Compound, Symmetry, System, Method, Remark, Result, experiment
Nd2CuO4, I4/mmm, -, r2SCAN, -, electronic DOS in a window of about ±0.2 eV centered on the Fermi energy 0.347 states/eV per atom; spin polarization P close to the Fermi level 76.67 %; highest spin magnetic moment among all atomic sites 2.585 μB, "ordered moment 1.3 μB (for Nd, roughly, at 0.4 K, by neutron scattering, on a single crystal)"
WMoCuAl5, P4/mmm, +1.6% biaxial strain in the (001) plane, LDA, -, E_strain 8.690 meV/atom; average of the two in-plane principal stresses (tension taken as positive) 5.891 GPa, -
Cd2STe, No. 123, -, r2SCAN, -, E_f -0.45 eV atom⁻¹, -
InBAsSb, R3m, -, PBE, -, mean atomic volume 23.8 Å3/atom, -
GaAlSe3, C2/m, at 2 GPa, PBE, -, a-axis length 16.22 Å; b-axis lattice constant 3.819 Å; unit cell dimension c 7.383 Å; theoretical density 4.969 g/cc; mean NN distance 2.447 Å; shortest Se–neighbor distance in the first coordination shell 2.388 Å, -
NbSiC2, No. 164, -, LDA, doubtful: it includes the strain energy of another functional's geometry, E_f 0.14 eV atom⁻¹, -
MgCdS2, R-3m, -0.75% biaxial strain in the (0001) plane, PET-OMat-S (machine-learned potential), -, mean atomic volume 19.2 Å3/atom, -
half-Heusler TiPtGe, -, "+1% biaxial strain parallel to (111), zero out-of-plane strain", PBEsol, -, E_strain 4.110 meV/atom; average of the two in-plane principal stresses (tension taken as positive) 3.725 GPa, -
LiVI4, -, 2D sheet, PBE, not the ground state, workfunction 5.33 eV, -
Ga3AlN4, No. 65, cell parameters taken from Sc3AlN4, PET-MAD-S 1.6 (machine-learned potential), -, lowest zone-center optical phonon frequency (negative if imaginary) -137.3 cm^-1, -
Cs2Cd2I3Br3, R-3m, -, PBEsol, without LO-TO splitting, highest optical phonon frequency at Γ 155 cm^-1, -
zirconium nitride, No. 194, +1.5% equibiaxial strain in (0001), PET-OMAD-S (machine-learned potential), -, E_strain 8.120 meV/atom; average of the two in-plane principal stresses (tension taken as positive) 7.364 GPa, -
TlMnF3, Pm-3m, -, PBE, not the ground state, theoretical density 6.602 g/cc; mean NN distance 2.329 Å; a-axis length 4.301 Å; ⟨d⟩ from the Tl site to its 12 NNs 3.041 Å, "density 6.79 g/cm³ (cubic perovskite), a = 4.237 Å (single crystal, 140 K, single-crystal X-ray diffraction)"
Mg2Hg3Zn3S8, P3m1, "+2% biaxial strain in the (0001) plane, other dimensions held", MACE-MPA-0 (machine-learned potential), -, E_strain 7.001 meV/atom; average of the two in-plane principal stresses (tension taken as positive) 2.283 GPa, -
Sn2Ge3Si3, Cm, +2.4% uniaxial strain along [100], PBEsol, -, maximum first-shell Sn–neighbour separation r_max 2.798 Å; ⟨ε⊥⟩ -0.438 %, -
tetragonal rutile vanadium dioxide, -, -, PBEsol, -, electronic DOS in a window of about ±0.4 eV centered on the Fermi energy 0.529 states/eV per atom; spin polarization P close to the Fermi level 86.01 %; highest spin magnetic moment among all atomic sites 1.172 μB, -
Ti2MnOs, Fm-3m, at 4.5 GPa, revPBE, -, electronic DOS in a window of about ±0.2 eV centered on the Fermi energy 0.656 states/eV per atom; average electron speed at the Fermi level 4.345 10⁵ m/s; spin polarization P close to the Fermi level -24.60 %; highest spin magnetic moment among all atomic sites 0.619 μB, -
Mo3C2P, R32, +2% biaxial strain in the (0001) plane, revPBE, -, electronic DOS in a window of about ±0.2 eV centered on the Fermi energy 0.280 states/eV per atom, -
Zn5HgTe6, No. 156, -, AM05, -, theoretical band gap 0.70 eV, -
indium antimonide, No. 123, starting from the P4/mmm structure, r2SCAN, -, E_f 0.15 eV atom⁻¹, "InSb (zincblende, F-43m): formation enthalpy -30.5 kJ/mol, or -0.158 eV/atom (300 K)"
Cd2SeTe, No. 156, -1.5% equibiaxial strain in (0001), PBE0@PBE, -, theoretical band gap 1.51 eV, -
Lu4PdCd, No. 216, -, SevenNet-0 (machine-learned potential), -, E_f -0.48 eV atom⁻¹, -
Pd2InSb, No. 51, -2% equibiaxial strain in (010), PBE, -, maximum first-shell Sb–neighbour separation r_max 2.783 Å; relative change in the (010) interplanar spacing 2.529 %, -
In7P4As3, No. 8, -, PET-MAD-S 1.6 (machine-learned potential), -, Hill shear modulus 27.44 GPa; VRH Young's modulus 71.56 GPa, -
CoNiF4, No. 65, -, PBE, without LO-TO splitting, highest optical phonon frequency at Γ 461 cm^-1, -
BaSrHfSnO6, No. 216, -, PBEsol, -, theoretical minimum direct band gap 3.643 eV, -
YTaAg2Cu8, No. 160, -, PBE, -, electronic DOS in a window of about ±0.4 eV centered on the Fermi energy 0.451 states/eV per atom, -
RbVWO6, No. 46, -, PBE+U, -, a-axis length 7.067 Å; b-axis lattice constant 10.36 Å; unit cell dimension c 7.346 Å, -
K2NiF4-type Sr2ZrO4, -, "-4.5% biaxial strain parallel to (001), zero out-of-plane strain", BLYP, doubtful, electron band mass 0.50 m₀, -
tetragonal perovskite PTO, -, +1% equibiaxial strain in (110), PBEsol, -, theoretical minimum direct band gap 2.423 eV, -
PdNiGe2, Pmn21, +1% uniaxial strain along [001], MACE-MPA-0 (machine-learned potential), -, E_strain 0.373 meV/atom; applied uniaxial stress (σ > 0 for tension) 0.795 GPa, -
PbFCl, No. 194, uniaxial strain ∥ [0001]: -1%, PBE, -, theoretical band gap 3.51 eV, "unstrained PbFCl (P4/nmm): band gap 5.2 eV (single crystal, reflection spectroscopy)"